DFT results

DFT (r2SCAN) gives Ca2SnTe3 in Immm an ε_∞ (isotropic average) of 10.71 and a directionally averaged long-wavelength refractive index of 3.273.
r2SCAN+D3(BJ) gives AgAuF8Na2 in Fmmm an ε_∞ (isotropic average) of 2.610 and a directionally averaged long-wavelength refractive index of 1.615.
DFT (PBEsol) gives Si2N2O in Cmc21 an ε_∞ (isotropic average) of 3.405 and a directionally averaged long-wavelength refractive index of 1.845. In the lab, it shows a refractive index of 1.855 (sinoite, at 589 nm, greatest principal value).
EV93 predicts that HgCl3 in C2 has an ε_∞ (isotropic average) of 3.318 and a directionally averaged long-wavelength refractive index of 1.821.
r2SCAN+D4 predicts that BeSe4Zn3 in P-43m has an ε_∞ (isotropic average) of 6.171, a directionally averaged long-wavelength refractive index of 2.484 and an optical anisotropy Δn (n_e − n_o) of 0.000.
DFT (PBEsol) gives AcAs4K2LaLi4 in C2/m (+1% biaxial strain in the (001) plane) (remark: doubtful) an ε_∞ (isotropic average) of 9.359 and a directionally averaged long-wavelength refractive index of 3.059.
DFT (PBEsol) gives Cs3RbLi2P2 in Pm (-1.5% uniaxial strain along [100]) (remark: doubtful) an ε_∞ (isotropic average) of 6.468 and a directionally averaged long-wavelength refractive index of 2.543.
DFT (PBEsol) gives KSe4TeTl in Cm (+2.4% biaxial strain in the (001) plane) (remark: doubtful) an ε_∞ (isotropic average) of 14.04 and a directionally averaged long-wavelength refractive index of 3.747.
r2SCAN+D3(BJ) predicts that AgCuScAlS4 in I-4 has an ε_∞ (isotropic average) of 6.416 and a directionally averaged long-wavelength refractive index of 2.533.
DFT (PBEsol) predicts that 1:2 ordered perovskite barium calcium tantalate has an ε_∞ (isotropic average) of 4.624, a directionally averaged long-wavelength refractive index of 2.151 and an optical anisotropy Δn (n_e − n_o) of -0.035.
DFT (LDA) gives AsBrMgSr in P4/nmm (on the lattice of BaMgAsBr) (remark: doubtful) an ε_∞ (isotropic average) of 7.844 and a directionally averaged long-wavelength refractive index of 2.801.
r2SCAN+D3(BJ) predicts that CaSn2Se3 in Immm (+0.75% shear strain between [001] and [010]) (remark: doubtful: the cell may not be fully relaxed) has an ε_∞ (isotropic average) of 15.80.
DFT (PBEsol) predicts that AcNaSe2Sr2Te2 in P2/m (+1% uniaxial strain along [010]) (remark: doubtful) has an ε_∞ (isotropic average) of 6.115 and a directionally averaged long-wavelength refractive index of 2.473.
AK13 gives scandium(III) phosphate (ScPO4) in Cmmm an ε_∞ (isotropic average) of 4.059 and a directionally averaged long-wavelength refractive index of 2.015.
DFT (r2SCAN) predicts that GaH4InNa2 in Amm2 (remark: doubtful: two programs disagree under PBEsol) has an ε_∞ (isotropic average) of 6.258 and a directionally averaged long-wavelength refractive index of 2.502.
DFT (PBEsol) predicts that In2O6SnZn in R3 (remark: doubtful) has an ε_∞ (isotropic average) of 5.009 and a directionally averaged long-wavelength refractive index of 2.238.
BLYP gives gallium(III) arsenate (GaAsO4) in Cmmm (on the lattice of AlAsO4) an ε_∞ (isotropic average) of 4.093 and a directionally averaged long-wavelength refractive index of 2.023.
DFT (PBEsol) gives Mg4O8SnZr in P2/m an ε_∞ (isotropic average) of 3.761 and a directionally averaged long-wavelength refractive index of 1.939.
DFT (PBEsol) gives MgMoO4 in I41/amd an ε_∞ (isotropic average) of 3.614, a directionally averaged long-wavelength refractive index of 1.901 and an optical anisotropy Δn (n_e − n_o) of 0.047. In the lab, MgMoO4 (C2/m) shows a refractive index of 1.83 (powder, at 589 nm, middle principal value, grain immersion in white light).
DFT (PBEsol) gives CaCu2SiTe4 in I-42m (remark: doubtful) an ε_∞ (isotropic average) of 10.12 and a directionally averaged long-wavelength refractive index of 3.182.
DFT (LDA) gives Cs2ORb4Te2 in C2/m an ε_∞ (isotropic average) of 4.470 and a directionally averaged long-wavelength refractive index of 2.114.
DFT (LDA) predicts that Mg2O4Zr in Pbam has an ε_∞ (isotropic average) of 3.818 and a directionally averaged long-wavelength refractive index of 1.954.
r2SCAN+D3(BJ) predicts that Y2GeMoO8 in I-4 has an ε_∞ (isotropic average) of 4.374, a directionally averaged long-wavelength refractive index of 2.091 and an optical anisotropy Δn (n_e − n_o) of -0.080.
r2SCAN+D3(BJ) gives BGa3P3Sb in Amm2 (remark: doubtful) an ε_∞ (isotropic average) of 10.49 and a directionally averaged long-wavelength refractive index of 3.239.
r2SCAN+D4 predicts that Sr4ZnS5 in I4/mmm has an ε_∞ (isotropic average) of 5.068, a directionally averaged long-wavelength refractive index of 2.251 and an optical anisotropy Δn (n_e − n_o) of -0.027.
DFT (PBEsol) gives HgZn5Se6 in C222 (remark: doubtful) an ε_∞ (isotropic average) of 8.398, an average κ_L at 300 K of 3.833 W m⁻¹ K⁻¹, a mean phonon thermal conductivity κ_ph at 300 K, excluding phonon-isotope scattering of 3.899 W m⁻¹ K⁻¹ and a directionally averaged long-wavelength refractive index of 2.898.
DFT (r2SCAN) gives Rb2BaSrI6 in R3 an ε_∞ (isotropic average) of 2.872, a directionally averaged long-wavelength refractive index of 1.695 and an optical anisotropy Δn (n_e − n_o) of -0.005.
DFT (PBEsol) predicts that TaBiO5 in P4/n (remark: doubtful) has an ε_∞ (isotropic average) of 7.804 and a directionally averaged long-wavelength refractive index of 2.794.
DFT (PBEsol) predicts that Al4AsP2Sb in Pmm2 (remark: doubtful) has an ε_∞ (isotropic average) of 9.775, an average κ_L at 300 K of 28.56 W m⁻¹ K⁻¹, a mean phonon thermal conductivity κ_ph at 300 K, excluding phonon-isotope scattering of 28.97 W m⁻¹ K⁻¹ and a directionally averaged long-wavelength refractive index of 3.127.
DFT (PBEsol) predicts that AlIn5P6 in Pmm2 (remark: doubtful) has an ε_∞ (isotropic average) of 10.67, an average κ_L at 300 K of 27.43 W m⁻¹ K⁻¹, a mean phonon thermal conductivity κ_ph at 300 K, excluding phonon-isotope scattering of 27.54 W m⁻¹ K⁻¹ and a directionally averaged long-wavelength refractive index of 3.266.
DFT (PBEsol) gives CaCd2Se4Zn in R3m (remark: doubtful) an ε_∞ (isotropic average) of 6.775 and a directionally averaged long-wavelength refractive index of 2.603.
DFT (PBEsol) predicts that CdS7SeZn7 in P3m1 (remark: doubtful) has an ε_∞ (isotropic average) of 6.410, an average κ_L at 300 K of 7.552 W m⁻¹ K⁻¹, a lattice thermal conductivity κ_⊥ (normal to c) at 300 K of 8.887 W m⁻¹ K⁻¹, a lattice thermal conductivity in the c direction at 300 K of 4.881 W m⁻¹ K⁻¹, a mean phonon thermal conductivity κ_ph at 300 K, excluding phonon-isotope scattering of 7.940 W m⁻¹ K⁻¹ and a directionally averaged long-wavelength refractive index of 2.532.